Calculated properties

HSE06 predicts that CaMn2Sb2 [P-3m1] (remark: not the ground state) has a calculated VBM–CBM gap of 0.00 eV.

PET-OMat-S (machine-learned potential) predicts that YNiIn [Pnma] has a formation energy of -0.51 eV atom⁻¹.

r2SCAN gives C14 Laves phase TiCr2 (under an applied pressure of 3 GPa) an a-axis length of 4.834 Å, a cell parameter along the c axis of 7.746 Å, a ρ_calc of 6.435 g/cc, an average distance from each atom to its closest neighbor of 2.507 Å, a shortest Cr nearest-neighbour distance of 2.369 Å and a maximum first-shell bond length around chromium of 2.828 Å. In experiments on TiCr2 (MgZn2 type (C14), P63/mmc) at ambient pressure, a = 4.932, c = 7.961 Å (high-temperature phase).

EAM (force field) predicts that W3Mo2 [Fmmm] (+0.75% strain applied along the [001] axis) has a mean atomic volume of 15.9 Å^3/atom.

SevenNet-l3i5 (machine-learned potential) gives CoPdSi [P63/mmc] a bulk modulus B0 of 218 GPa.

SevenNet-0 (machine-learned potential) gives VMnCoPt [Pmmm] (remark: doubtful: it relaxed to a cell whose proportions differ from the given one's by over 8%) a mean atomic volume of 13.4 Å^3/atom.

r²SCAN+D3(BJ) gives C10H10O4S2 [P-1] (at 6 GPa) an effective mass of electrons of 1.26 m_e.

MS0 gives InGaS3 [P61] a calculated Eg^dir of 2.766 eV. Experiment gives InGaS3 (P61) a band gap of 2.73 eV (imaging spectroscopic ellipsometry).

r²SCAN+D3(BJ) predicts that As2Se3 (arsenic selenide) [C2/m] (-1% strain applied along the [010] axis) has a total energy per atom referenced to zero strain of 0.727 meV atom⁻¹ and a uniaxial normal stress (compression negative) of -0.964 GPa.

MACE-MPA-0 (machine-learned potential) gives NbMnGa [I4mm] a formation energy of -0.17 eV atom⁻¹.

LDA predicts that Si2PN3 [P21] (keeping the Ge2PN3 lattice) has a calculated VBM–CBM gap of 1.58 eV.

AM05 predicts that Na4Ba2SrCaBi4 [C2/m] (remark: doubtful: it includes the strain energy of another functional's geometry) has a formation energy of -0.74 eV atom⁻¹.